Relaxed structures from a DFT study of Rh on Li's site in LiNbO3 (R3c)

They can include metastable forms and reference structures, such as a clean host or a free molecule. Learned potentials proposed many of the starting structures, and made any amorphous part.

A periodic cell (Li37Nb38O114Rh, charge -2), relaxed in r2SCAN:
190
Lattice="7.7065 10.3818 4.6279 12.8441 -1.4831 -4.6279 -5.1376 11.8649 -4.6279" pbc="T T T"
O 8.4 8.951 -7.613
O 6.043 10.476 -7.529
O 8.569 11.759 -7.507
Li 10.279 8.942 -6.955
Li 5.104 8.867 -6.891
Li 7.669 13.376 -6.856
Nb 10.283 14.767 -6.253
Nb 10.252 5.943 -6.245
Nb 2.569 10.384 -6.23
Nb 7.679 10.395 -6.22
O 9.274 4.559 -5.379
O 11.929 5.741 -5.381
O 6.829 5.785 -5.362
O 4.467 7.482 -5.353
O 1.579 8.995 -5.361
O 11.812 9.024 -5.374
O -0.845 10.157 -5.396
O 12.134 11.941 -5.359
O 4.138 13.448 -5.355
O 11.973 14.656 -5.377
O 9.605 16.353 -5.37
O 11.844 17.894 -5.364
O 12.225 2.985 -5.327
O 9.573 7.462 -5.335
O 6.718 9.006 -5.3
O 4.227 10.203 -5.325
O 9.359 10.198 -5.319
O 1.861 11.905 -5.339
O 6.988 11.911 -5.285
O 9.269 13.466 -5.309
O 6.795 14.635 -5.346
Li 10.305 2.924 -4.642
Li 2.59 7.428 -4.614
Li 7.704 7.416 -4.578
Li 12.82 7.397 -4.629
Li -0.068 11.886 -4.613
Li 5.115 11.862 -4.577
Li 10.261 11.859 -4.61
Li 7.73 16.288 -4.639
Li 12.853 16.311 -4.622
Nb 12.813 4.384 -3.953
Nb -2.765 13.376 -4.039
Nb 10.263 -0.062 -3.887
Nb 7.713 4.462 -3.919
Nb 0.009 8.885 -3.919
Nb 5.153 8.902 -3.9
Nb 10.252 8.91 -3.915
Nb 2.564 13.341 -3.911
Nb 7.692 13.331 -3.89
Nb 12.825 13.362 -3.923
Nb 10.271 17.764 -3.942
Nb 15.411 17.855 -3.924
O 3.611 3.104 -3.08
O 6.044 4.295 -3.051
O 13.488 5.982 -3.071
O 11.243 7.533 -3.054
O -1.681 8.726 -3.052
O 13.705 8.716 -3.059
O 0.66 10.439 -3.056
O 13.795 11.983 -3.071
O -1.604 12.059 -3.069
O 11.155 13.182 -3.059
O 13.536 14.904 -3.053
O 16.396 16.454 -3.063
O 8.585 17.592 -3.06
O 13.732 17.639 -3.057
O 8.54 -0.189 -3.037
O 5.823 1.527 -3.05
O 10.942 1.505 -3.01
O 8.683 3.088 -3.032
O 13.806 3.096 -2.994
O 11.138 4.252 -3.049
O 3.282 6.007 -3.048
O 8.388 5.995 -3.046
O 0.994 7.524 -3.039
O 6.126 7.545 -2.993
O 3.457 8.732 -3.045
O 8.589 8.733 -3.005
O 5.826 10.439 -3
O 10.947 10.446 -3.031
O 16.065 10.451 -3.044
O 3.556 11.986 -3.037
O 8.676 11.976 -3.005
O 0.892 13.19 -3.036
O 6.019 13.174 -2.996
O 16.31 13.16 -3.024
O -1.951 14.899 -3.045
O 3.259 14.887 -3.047
O 8.389 14.882 -3.035
O 0.996 16.43 -3.043
O 6.121 16.404 -3.047
O 11.27 16.425 -3.044
O 3.469 17.619 -3.042
O 10.937 19.303 -3.031
Li 7.694 1.475 -2.316
Li -0.011 5.907 -2.277
Li 5.157 5.93 -2.288
Li 10.258 5.925 -2.324
Li 15.373 5.901 -2.328
Li 2.542 10.401 -2.295
Li 12.827 10.373 -2.311
Li -0.055 14.826 -2.348
Li 5.124 14.822 -2.278
Li 10.283 14.824 -2.299
Li 15.41 14.842 -2.316
Li 7.77 19.245 -2.311
Li 7.707 10.383 -2.17
Nb -0.089 11.891 -1.653
Nb 5.215 20.629 -1.7
Nb 0.101 2.867 -1.649
Nb 10.265 2.933 -1.621
Nb 5.151 2.969 -1.602
Nb 2.583 7.422 -1.601
Nb 12.833 7.374 -1.632
Nb 17.931 7.419 -1.618
Nb 7.704 7.456 -1.557
Nb 5.152 11.855 -1.567
Nb 10.266 11.865 -1.584
Nb 15.368 11.896 -1.593
Nb 2.559 16.305 -1.597
Nb 7.717 16.31 -1.607
Nb 12.862 16.323 -1.611
O 2.112 0.003 -0.792
O 1.848 2.972 -0.769
O 12.151 8.926 -0.753
O 14.373 10.474 -0.772
O 19.148 10.685 -0.842
O 14.665 13.447 -0.751
O 9.624 13.461 -0.774
O 1.66 20.551 -0.767
O 4.179 1.636 -0.729
O 6.839 2.786 -0.742
O 4.488 4.537 -0.742
O 9.576 4.488 -0.727
O 11.845 6.01 -0.749
O 1.602 6.078 -0.705
O 6.733 6.056 -0.709
O 9.404 7.225 -0.733
O 14.506 7.22 -0.74
O 4.26 7.262 -0.722
O 17.235 8.902 -0.664
O 1.871 8.957 -0.738
O 4.122 10.502 -0.723
O 9.276 10.539 -0.682
O 1.621 11.673 -0.747
O 11.948 11.697 -0.728
O 4.437 13.399 -0.708
O 1.584 14.939 -0.725
O 6.712 14.95 -0.741
O 11.871 14.973 -0.739
O 4.247 16.127 -0.732
O 9.393 16.158 -0.728
O 1.889 17.842 -0.729
O 7.008 17.835 -0.729
O 4.146 19.393 -0.735
O 7.068 8.962 -0.635
O 6.782 11.661 -0.644
O 16.92 11.741 -0.6
Li 7.694 4.438 0.011
Li 2.633 4.505 0.034
Li 5.161 8.937 0.041
Li 10.258 8.904 -0.043
Li 15.371 8.885 0.022
Li 2.535 13.33 0.003
Li 7.729 13.359 -0.014
Li 12.827 13.364 0.022
Li 5.12 17.782 0.027
Nb 5.142 5.935 0.709
Nb 10.266 5.869 0.676
Nb 2.522 10.406 0.69
Nb 12.87 10.363 0.679
Nb 5.142 14.824 0.71
Nb 10.285 14.849 0.712
Nb 7.754 10.443 0.924
O 8.584 12.13 1.361
O 8.76 8.942 1.521
O 11.181 10.164 1.529
O 6.183 13.487 1.545
O 3.463 5.751 1.57
O 11.031 7.409 1.561
O 5.814 7.479 1.585
O 3.526 9.031 1.59
O 13.834 8.991 1.571
O 5.965 10.222 1.586
O 8.631 14.708 1.599
O 5.811 16.374 1.576
Li 5.1 11.913 2.237
Li 10.412 11.872 2.212
Li 7.685 7.401 2.317
Rh 7.85 10.886 3.812

A periodic cell (Li37Nb38O114Rh, charge -1, atomic moments summing to 1 μB), relaxed in r2SCAN with forces of up to 0.12 eV/Å left:
190
Lattice="7.7065 10.3818 4.6279 12.8441 -1.4831 -4.6279 -5.1376 11.8649 -4.6279" pbc="T T T"
O 8.404 8.949 -7.618
O 8.559 11.752 -7.568
O 6.017 10.476 -7.501
Li 10.289 8.939 -6.957
Li 5.11 8.86 -6.888
Li 7.688 13.373 -6.871
Nb 10.272 5.939 -6.242
Nb 2.572 10.382 -6.227
Nb 7.686 10.389 -6.228
Nb 10.285 14.797 -6.237
O 9.283 4.565 -5.37
O 11.944 5.75 -5.364
O 6.827 5.777 -5.362
O 4.463 7.471 -5.355
O 1.595 8.993 -5.359
O 11.836 9.026 -5.371
O -0.822 10.152 -5.4
O 12.147 11.941 -5.355
O 4.151 13.455 -5.353
O 11.968 14.664 -5.358
O 9.606 16.367 -5.365
O 11.855 17.903 -5.36
O 12.22 3.002 -5.318
O 9.591 7.467 -5.349
O 6.722 9.007 -5.309
O 4.229 10.198 -5.323
O 9.368 10.202 -5.333
O 1.876 11.913 -5.341
O 7.012 11.92 -5.297
O 9.278 13.471 -5.326
O 6.81 14.647 -5.346
Li 10.303 2.937 -4.622
Li 2.586 7.41 -4.614
Li 7.713 7.418 -4.607
Li 12.839 7.415 -4.626
Li -0.025 11.866 -4.613
Li 5.132 11.857 -4.596
Li 10.266 11.86 -4.619
Li 7.733 16.301 -4.625
Li 12.859 16.317 -4.614
Nb -2.648 13.394 -4.002
Nb 10.268 -0.056 -3.881
Nb 7.712 4.443 -3.93
Nb 12.84 4.43 -3.926
Nb 0.02 8.888 -3.922
Nb 5.155 8.894 -3.909
Nb 10.27 8.905 -3.926
Nb 2.569 13.349 -3.916
Nb 7.701 13.336 -3.896
Nb 12.833 13.358 -3.919
Nb 10.278 17.778 -3.931
Nb 15.421 17.84 -3.916
O 3.609 3.076 -3.075
O 6.045 4.29 -3.051
O 13.526 5.995 -3.058
O 11.264 7.538 -3.053
O -1.667 8.725 -3.053
O 13.73 8.721 -3.053
O 0.675 10.44 -3.051
O 13.802 11.986 -3.064
O 16.408 16.449 -3.057
O 8.549 -0.182 -3.039
O 5.835 1.532 -3.046
O 10.952 1.515 -3.01
O 8.696 3.093 -3.035
O 13.829 3.101 -3.008
O 11.162 4.262 -3.039
O 3.272 5.982 -3.038
O 8.396 5.994 -3.048
O 1.005 7.518 -3.046
O 6.128 7.524 -3.022
O 3.464 8.718 -3.044
O 8.599 8.722 -3.037
O 5.825 10.438 -3.024
O 10.962 10.445 -3.045
O 16.088 10.453 -3.036
O 3.565 11.986 -3.038
O 8.693 11.978 -3.027
O -1.582 12.05 -3.047
O 0.902 13.186 -3.037
O 6.021 13.18 -3.02
O 11.155 13.181 -3.039
O 16.308 13.166 -3.032
O -1.909 14.913 -3.027
O 3.26 14.888 -3.043
O 8.401 14.882 -3.034
O 13.536 14.898 -3.046
O 1.004 16.434 -3.042
O 6.132 16.41 -3.047
O 11.277 16.431 -3.04
O 3.474 17.621 -3.043
O 8.598 17.598 -3.049
O 13.743 17.625 -3.043
O 10.95 19.317 -3.033
Li 7.708 1.477 -2.308
Li 0.01 5.91 -2.292
Li 5.15 5.93 -2.29
Li 10.282 5.927 -2.323
Li 15.409 5.926 -2.312
Li 2.559 10.389 -2.301
Li 7.709 10.376 -2.297
Li 12.838 10.373 -2.31
Li -0.022 14.837 -2.32
Li 5.132 14.828 -2.28
Li 10.283 14.834 -2.298
Li 15.416 14.843 -2.318
Li 7.765 19.244 -2.309
Nb 5.227 20.639 -1.687
Nb 0.104 2.934 -1.587
Nb 10.281 2.935 -1.617
Nb 5.161 2.975 -1.603
Nb 2.581 7.426 -1.604
Nb 7.723 7.404 -1.608
Nb 12.846 7.396 -1.617
Nb 17.966 7.416 -1.603
Nb -0.044 11.888 -1.631
Nb 5.139 11.867 -1.595
Nb 10.284 11.865 -1.603
Nb 15.388 11.889 -1.595
Nb 2.571 16.314 -1.592
Nb 7.721 16.303 -1.601
Nb 12.859 16.314 -1.607
O 2.15 -0.002 -0.757
O 1.877 2.973 -0.782
O 12.163 8.942 -0.751
O 14.385 10.483 -0.761
O 19.194 10.696 -0.825
O 4.208 1.632 -0.707
O 6.85 2.789 -0.742
O 4.496 4.532 -0.736
O 9.587 4.496 -0.732
O 11.855 6.025 -0.748
O 1.592 6.074 -0.716
O 6.74 6.051 -0.719
O 4.26 7.243 -0.729
O 9.398 7.233 -0.734
O 14.52 7.232 -0.732
O 17.266 8.923 -0.684
O 1.887 8.962 -0.735
O 7.03 8.951 -0.724
O 4.146 10.506 -0.723
O 9.285 10.495 -0.738
O 1.652 11.686 -0.739
O 6.816 11.683 -0.717
O 11.95 11.694 -0.729
O 4.449 13.401 -0.714
O 9.596 13.4 -0.721
O 14.679 13.446 -0.743
O 6.715 14.945 -0.738
O 1.579 14.951 -0.724
O 11.859 14.952 -0.739
O 4.252 16.134 -0.73
O 9.395 16.127 -0.72
O 7.021 17.834 -0.73
O 1.893 17.853 -0.729
O 4.156 19.396 -0.734
O 1.668 20.568 -0.74
O 16.945 11.744 -0.608
Li 7.706 4.44 0.019
Li 2.634 4.52 0.034
Li 5.136 8.902 0.019
Li 10.298 8.896 -0.03
Li 15.393 8.895 0.019
Li 2.553 13.347 0.012
Li 7.706 13.355 0.022
Li 12.838 13.352 0.018
Li 5.135 17.785 0.025
Nb 5.15 5.938 0.715
Nb 10.272 5.87 0.676
Nb 2.552 10.404 0.7
Nb 7.72 10.353 0.698
Nb 12.881 10.368 0.692
Nb 5.152 14.824 0.721
Nb 10.301 14.827 0.712
O 11.018 7.426 1.546
O 11.183 10.167 1.53
O 3.472 5.76 1.576
O 5.831 7.485 1.579
O 3.561 9.037 1.581
O 8.72 8.994 1.572
O 13.837 8.994 1.579
O 6.048 10.217 1.601
O 8.437 11.894 1.578
O 6.183 13.495 1.56
O 8.626 14.628 1.59
O 5.829 16.376 1.583
Li 10.383 11.836 2.241
Li 7.7 7.408 2.327
Li 5.132 11.904 2.264
Rh 7.942 10.99 4.155

A periodic cell (Li37Nb38O114Rh, charge +1, atomic moments summing to 1 μB), relaxed in r2SCAN with forces of up to 0.14 eV/Å left:
190
Lattice="7.7065 10.3818 4.6279 12.8441 -1.4831 -4.6279 -5.1376 11.8649 -4.6279" pbc="T T T"
Rh 7.7 10.364 -9.026
O 6.109 10.433 -7.682
O 8.57 11.704 -7.712
O 8.473 8.847 -7.554
Li 5.127 8.869 -6.924
Li 10.339 8.883 -6.913
Li 7.707 13.361 -6.933
Nb 10.291 5.924 -6.229
Nb 2.577 10.375 -6.233
Nb 7.727 10.361 -6.172
Nb 10.275 14.84 -6.228
O 12.169 3.045 -5.365
O 9.287 4.565 -5.356
O 6.823 5.749 -5.359
O 11.961 5.757 -5.355
O 4.466 7.473 -5.362
O 1.583 9.021 -5.359
O 11.857 9.021 -5.36
O -0.887 10.205 -5.359
O 4.258 10.197 -5.365
O 1.898 11.923 -5.366
O 7.023 11.911 -5.354
O 12.166 11.927 -5.365
O 4.147 13.464 -5.365
O 9.284 13.459 -5.374
O 6.819 14.643 -5.367
O 11.953 14.651 -5.36
O 9.593 16.371 -5.358
O 11.857 17.914 -5.364
O 9.611 7.463 -5.348
O 6.729 9.005 -5.33
O 9.404 10.223 -5.331
Li 10.286 2.971 -4.624
Li 2.578 7.418 -4.62
Li 7.722 7.4 -4.606
Li 12.851 7.416 -4.615
Li 0.017 11.858 -4.626
Li 5.138 11.862 -4.615
Li 10.292 11.877 -4.606
Li 7.71 16.31 -4.62
Li 12.848 16.312 -4.622
Nb 10.255 0.021 -3.96
Nb -2.498 13.375 -3.966
Nb 7.718 4.446 -3.924
Nb 12.852 4.448 -3.92
Nb 0.008 8.892 -3.92
Nb 5.137 8.893 -3.908
Nb 10.291 8.89 -3.905
Nb 2.576 13.344 -3.923
Nb 7.714 13.35 -3.917
Nb 12.847 13.35 -3.923
Nb 15.436 17.745 -3.915
Nb 10.281 17.798 -3.92
O 8.612 -0.177 -3.054
O 3.567 3.092 -3.053
O 8.71 3.078 -3.052
O 13.85 3.081 -3.05
O 0.891 13.166 -3.055
O 6.036 13.166 -3.051
O 3.255 14.888 -3.05
O 8.401 14.888 -3.052
O 6.137 16.431 -3.052
O 16.41 16.387 -3.052
O 8.606 17.618 -3.051
O 13.75 17.621 -3.052
O 5.824 1.537 -3.047
O 10.973 1.515 -3.048
O 6.035 4.264 -3.043
O 11.175 4.257 -3.046
O 3.262 5.993 -3.047
O 8.396 5.981 -3.044
O 13.535 5.986 -3.043
O 1 7.537 -3.047
O 6.134 7.531 -3.039
O 11.279 7.527 -3.04
O -1.671 8.706 -3.047
O 3.46 8.722 -3.045
O 8.609 8.713 -3.044
O 13.741 8.718 -3.045
O 0.68 10.441 -3.05
O 5.824 10.437 -3.045
O 10.97 10.435 -3.038
O 16.1 10.437 -3.046
O -1.584 11.985 -3.05
O 3.563 11.982 -3.048
O 8.706 11.985 -3.047
O 13.837 11.982 -3.048
O 11.174 13.168 -3.048
O 16.307 13.163 -3.048
O -1.867 14.884 -3.048
O 13.535 14.89 -3.049
O 0.998 16.433 -3.047
O 11.28 16.439 -3.048
O 3.467 17.616 -3.05
O 10.965 19.341 -3.048
Li 7.71 1.481 -2.307
Li 0.008 5.947 -2.308
Li 5.144 5.932 -2.302
Li 10.283 5.924 -2.306
Li 15.413 5.926 -2.308
Li 2.569 10.382 -2.306
Li 7.713 10.379 -2.304
Li 12.848 10.378 -2.3
Li 0.017 14.832 -2.297
Li 5.143 14.828 -2.311
Li 10.285 14.832 -2.31
Li 15.414 14.81 -2.296
Li 7.723 19.276 -2.308
Nb 0.019 3.017 -1.655
Nb 5.153 2.98 -1.628
Nb 10.278 2.962 -1.609
Nb 2.575 7.417 -1.605
Nb 7.709 7.415 -1.603
Nb 12.851 7.41 -1.604
Nb 17.941 7.42 -1.641
Nb 0.004 11.868 -1.609
Nb 5.143 11.865 -1.606
Nb 10.279 11.862 -1.606
Nb 15.398 11.865 -1.618
Nb 2.574 16.308 -1.615
Nb 7.715 16.314 -1.612
Nb 12.855 16.313 -1.61
Nb 5.161 20.716 -1.641
O 4.141 1.586 -0.752
O 17.287 8.963 -0.753
O 19.504 10.57 -0.815
O 1.832 0.019 -0.731
O 1.683 2.774 -0.744
O 6.811 2.785 -0.734
O 4.457 4.498 -0.731
O 9.594 4.499 -0.733
O 6.715 6.048 -0.731
O 11.858 6.046 -0.734
O 1.583 6.053 -0.732
O 4.249 7.235 -0.727
O 9.388 7.229 -0.732
O 14.53 7.235 -0.732
O 12.166 8.95 -0.726
O 1.886 8.957 -0.734
O 7.03 8.955 -0.736
O 4.145 10.505 -0.733
O 9.286 10.502 -0.735
O 14.421 10.501 -0.732
O 1.679 11.691 -0.733
O 6.818 11.684 -0.736
O 11.954 11.683 -0.727
O 17.076 11.693 -0.721
O 4.456 13.41 -0.741
O 9.601 13.409 -0.736
O 14.728 13.404 -0.733
O 1.582 14.952 -0.733
O 6.718 14.958 -0.743
O 11.861 14.951 -0.736
O 4.25 16.14 -0.74
O 9.394 16.142 -0.74
O 1.888 17.858 -0.737
O 7.032 17.859 -0.738
O 4.142 19.389 -0.738
O 1.686 20.615 -0.75
Li 7.707 4.446 0.008
Li 2.569 4.453 0.004
Li 5.145 8.902 -0.002
Li 10.276 8.896 -0.001
Li 15.41 8.897 0.01
Li 12.847 13.344 0.006
Li 2.576 13.351 0.007
Li 7.712 13.351 -0.014
Li 5.156 17.789 0.008
Nb 5.144 5.934 0.707
Nb 10.276 5.915 0.694
Nb 2.563 10.391 0.696
Nb 7.713 10.383 0.708
Nb 12.845 10.377 0.705
Nb 5.135 14.839 0.695
Nb 10.292 14.843 0.689
O 3.467 5.746 1.582
O 5.827 7.472 1.587
O 10.97 7.464 1.579
O 3.558 9.014 1.573
O 8.703 9.011 1.573
O 13.845 9.02 1.584
O 6.03 10.203 1.57
O 11.168 10.201 1.592
O 8.4 11.929 1.567
O 6.14 13.48 1.551
O 8.603 14.674 1.559
O 5.831 16.37 1.583
Li 7.721 7.422 2.312
Li 5.153 11.874 2.289
Li 10.271 11.885 2.27

A periodic cell (Li37Nb38O114Rh, charge +3, atomic moments summing to 1 μB), relaxed in r2SCAN:
190
Lattice="7.7065 10.3818 4.6279 12.8441 -1.4831 -4.6279 -5.1376 11.8649 -4.6279" pbc="T T T"
Rh 7.687 10.409 -9.077
O 8.375 9.013 -7.808
O 6.15 10.496 -7.775
O 8.565 11.634 -7.81
Li 5.125 8.894 -6.972
Li 10.278 8.892 -6.968
Li 7.707 13.357 -6.959
Nb 10.301 5.939 -6.236
Nb 2.563 10.352 -6.234
Nb 7.692 10.372 -6.169
Nb 10.258 14.841 -6.236
O 12.158 3.004 -5.368
O 9.277 4.579 -5.37
O 6.811 5.745 -5.375
O 11.956 5.752 -5.357
O 4.454 7.473 -5.377
O 9.585 7.489 -5.399
O 1.575 9.013 -5.354
O 6.725 8.988 -5.379
O 11.848 9.017 -5.378
O -0.902 10.211 -5.367
O 4.265 10.196 -5.399
O 9.386 10.22 -5.393
O 1.902 11.921 -5.369
O 6.997 11.916 -5.382
O 12.173 11.921 -5.374
O 9.268 13.448 -5.401
O 4.141 13.475 -5.374
O 6.819 14.645 -5.38
O 11.945 14.637 -5.372
O 9.594 16.372 -5.356
O 11.872 17.927 -5.364
Li 10.283 3.002 -4.652
Li 0.049 11.83 -4.652
Li 12.805 16.293 -4.65
Li 2.563 7.41 -4.624
Li 7.711 7.398 -4.619
Li 12.85 7.415 -4.623
Li 5.122 11.866 -4.625
Li 10.284 11.87 -4.631
Li 7.703 16.315 -4.625
Nb 10.162 0.103 -3.996
Nb -2.4 13.372 -4.024
Nb 15.374 17.657 -4.009
Nb 12.854 4.445 -3.918
Nb 7.738 4.451 -3.943
Nb -0.008 8.89 -3.92
Nb 5.118 8.892 -3.923
Nb 10.286 8.883 -3.928
Nb 2.564 13.323 -3.938
Nb 7.712 13.361 -3.925
Nb 12.829 13.363 -3.939
Nb 10.269 17.804 -3.919
O 5.819 1.539 -3.061
O 10.976 1.532 -3.073
O 3.552 3.084 -3.059
O 8.705 3.076 -3.068
O 13.852 3.073 -3.062
O 6.026 4.267 -3.057
O 11.168 4.259 -3.063
O 3.253 5.989 -3.058
O 8.392 5.984 -3.06
O 6.13 7.54 -3.063
O 11.273 7.527 -3.057
O -1.695 8.71 -3.062
O 3.449 8.717 -3.054
O 8.6 8.715 -3.071
O 13.737 8.715 -3.058
O 0.677 10.442 -3.061
O 5.817 10.436 -3.07
O 10.953 10.436 -3.071
O 16.099 10.433 -3.063
O -1.586 11.972 -3.065
O 3.559 11.984 -3.059
O 8.702 11.986 -3.071
O 13.846 11.983 -3.053
O 0.885 13.167 -3.069
O 6.034 13.164 -3.066
O 11.171 13.171 -3.061
O 16.311 13.165 -3.058
O 8.394 14.895 -3.056
O 13.533 14.895 -3.069
O 0.993 16.44 -3.056
O 6.135 16.434 -3.055
O 11.277 16.44 -3.062
O 3.465 17.622 -3.061
O 13.738 17.631 -3.064
O 10.959 19.36 -3.066
O 8.597 -0.152 -3.043
O 13.531 5.98 -3.048
O 0.988 7.539 -3.048
O -1.879 14.864 -3.047
O 3.251 14.894 -3.05
O 16.384 16.437 -3.044
O 8.604 17.624 -3.046
Li 7.688 1.496 -2.29
Li 10.28 5.932 -2.32
Li 15.397 5.919 -2.322
Li 0 5.966 -2.328
Li 5.145 5.956 -2.315
Li 2.569 10.376 -2.324
Li 7.707 10.38 -2.325
Li 12.825 10.373 -2.32
Li 0.02 14.838 -2.294
Li 5.156 14.815 -2.319
Li 10.272 14.832 -2.333
Li 15.411 14.807 -2.297
Li 7.717 19.273 -2.323
Nb 5.178 3.025 -1.666
Nb 0.082 3.065 -1.709
Nb 17.903 7.426 -1.679
Nb 15.36 11.862 -1.658
Nb 2.601 16.265 -1.658
Nb 5.161 20.7 -1.665
Nb 10.281 2.964 -1.617
Nb 2.567 7.409 -1.607
Nb 7.706 7.422 -1.618
Nb 12.849 7.413 -1.609
Nb -0.002 11.858 -1.617
Nb 5.146 11.86 -1.62
Nb 10.273 11.856 -1.622
Nb 7.704 16.314 -1.607
Nb 12.851 16.325 -1.625
O 1.803 0.046 -0.775
O 4.14 1.571 -0.779
O 7.023 8.961 -0.752
O 17.307 8.969 -0.758
O 9.281 10.497 -0.754
O 6.82 11.684 -0.756
O 11.956 11.67 -0.751
O 17.13 11.681 -0.779
O 1.869 17.893 -0.774
O 4.143 19.394 -0.754
O 1.679 2.793 -0.744
O 6.804 2.787 -0.745
O 4.449 4.493 -0.734
O 9.592 4.503 -0.741
O 1.561 6.046 -0.749
O 11.854 6.049 -0.741
O 6.702 6.059 -0.745
O 4.24 7.235 -0.729
O 9.383 7.229 -0.747
O 14.532 7.223 -0.748
O 1.884 8.952 -0.738
O 12.168 8.951 -0.734
O 19.672 10.409 -0.746
O 4.142 10.503 -0.746
O 14.44 10.498 -0.736
O 1.681 11.688 -0.74
O 4.468 13.411 -0.744
O 9.6 13.406 -0.75
O 14.742 13.394 -0.745
O 11.859 14.944 -0.743
O 1.583 14.967 -0.744
O 6.717 14.953 -0.728
O 4.239 16.147 -0.731
O 9.386 16.138 -0.744
O 7.028 17.865 -0.743
O 1.712 20.71 -0.744
Li 7.717 13.332 -0.057
Li 2.565 4.482 0.008
Li 7.698 4.46 -0.017
Li 5.146 8.91 -0.04
Li 10.266 8.897 -0.033
Li 15.389 8.871 -0.004
Li 12.855 13.323 -0.027
Li 2.584 13.357 -0.02
Li 5.171 17.787 -0.003
Nb 5.144 5.939 0.705
Nb 10.272 5.908 0.679
Nb 2.546 10.403 0.672
Nb 7.708 10.381 0.691
Nb 12.839 10.379 0.702
Nb 5.144 14.818 0.706
Nb 10.333 14.838 0.655
O 8.397 11.929 1.549
O 3.463 5.739 1.578
O 5.833 7.478 1.595
O 10.961 7.471 1.571
O 3.56 9.019 1.578
O 8.7 9.015 1.555
O 13.848 9.023 1.579
O 6.027 10.209 1.556
O 11.166 10.202 1.585
O 6.127 13.452 1.601
O 8.603 14.665 1.56
O 5.811 16.374 1.579
Li 7.724 7.418 2.237
Li 5.123 11.853 2.231
Li 10.267 11.851 2.241
